DFT results

| Compound | Space group | System | Method | Result | experiment |
|---|---|---|---|---|---|
| Sr2VSnS6 | P-3m1 | at 3 GPa | DFT-PBEsol | lattice parameter a 6.461 Å; c-axis lattice parameter 5.723 Å; density 4.312 g/cm3; average distance from each atom to its closest neighbor 2.573 Å; shortest Sr–X distance (X in the first shell) 3.234 Å; longest center-to-vertex distance in the Sr coordination polyhedron 3.315 Å | - |
| Ba2ZrPbO6 | #123 | - | WC | formation energy per atom -2.64 eV atom⁻¹ | - |
| Li2CdSnS4 | Pmn21 | - | DFT-PBE | volume per atom 23.4 Å³/atom | volume 22.48 Å³/atom (296 K, diffraction) |
| ZnHg5Te6 | #157 | - | Stillinger-Weber (force field) | elastic constant C44 13.82 GPa; isotropic Poisson ratio (VRH) 0.344; polycrystalline P-wave velocity 2.883 km s⁻¹; S-wave velocity of the polycrystalline material 1.407 km s⁻¹; Debye temperature derived from elastic moduli 147.1 K | - |
| BaCu3O4 | Cmmm | +3% biaxial strain in the (001) plane, other dimensions held | DFT (LDA) | DOS within ~0.2 eV of E_F 0.394 states/eV per atom; mean in-plane stress σ_∥ (positive = tensile) 11.10 GPa | - |
| Mn3Pt2Si | #122 | - | DFT-PBE | largest local spin magnetic moment μ_spin 3.690 μ_B | - |
| GeSi2 | #156 | ε_[0001] = -1%, uniaxial | DFT-PBEsol | theoretical direct band gap 1.052 eV | - |
| Hf3MoN4 | #31 | ε_[001] = +2.4%, uniaxial | DFT (LDA) | DOS within ~0.4 eV of E_F 0.394 states/eV per atom; elastic strain energy 8.874 meV per atom; uniaxial stress σ (positive in tension) 10.68 GPa | - |